Simulation summary

According to GGA-PBEsol, Li2HgSiS3Te (Cm) has a lowest optical-branch frequency at the BZ center (negative for an imaginary mode) of 35.14 cm⁻¹. At the r2SCAN meta-GGA level, ZnHgS2 (P3m1) shows a lowest optical-branch frequency at the BZ center (negative for an imaginary mode) of 18.45 cm⁻¹. According to optB88-vdW, L12 TaRh3 (shear strain of +6.75% between the [110] and [001] directions) has a lowest optical-branch frequency at the BZ center (negative for an imaginary mode) of 88.40 cm⁻¹. According to r2SCAN meta-GGA, CaAg2 (Imma) ((010) plane strained biaxially by +1.5%) has a lowest optical-branch frequency at the BZ center (negative for an imaginary mode) of 58.15 cm⁻¹. At the PET-OMAD-S (machine-learned potential) level, Ta2NbSi2 (P4/mbm) shows a lowest optical-branch frequency at the BZ center (negative for an imaginary mode) of 82.87 cm⁻¹. At the revPBE0 level, BeHgCdTe3 (Imm2) shows a lowest optical-branch frequency at the BZ center (negative for an imaginary mode) of 28.10 cm⁻¹. According to r2SCAN meta-GGA, Rb2MnF4 (I4/mmm) (remark: not the ground state) has a lowest optical-branch frequency at the BZ center (negative for an imaginary mode) of 72.29 cm⁻¹. At the GGA-PBEsol level, 15R-silicon carbide (at 10 GPa) shows a lowest optical-branch frequency at the BZ center (negative for an imaginary mode) of 161.3 cm⁻¹, an average high-frequency dielectric constant of 7.088, a n_avg (long-wavelength limit, mean over directions) of 2.662 and a birefringence (ne − no) of 0.053. Experimentally, SiC (15-layer polytype, R3m) has a size of the birefringence of 0.0474 (doped, at 584 nm, interference fringes in a prism). Experimentally, SiC (15R, R3m) at ambient pressure has an electronic permittivity of 6.52 (in the basal plane, 300 K) and a refractive index of 2.69 (at 589.5 nm, along c, 300 K).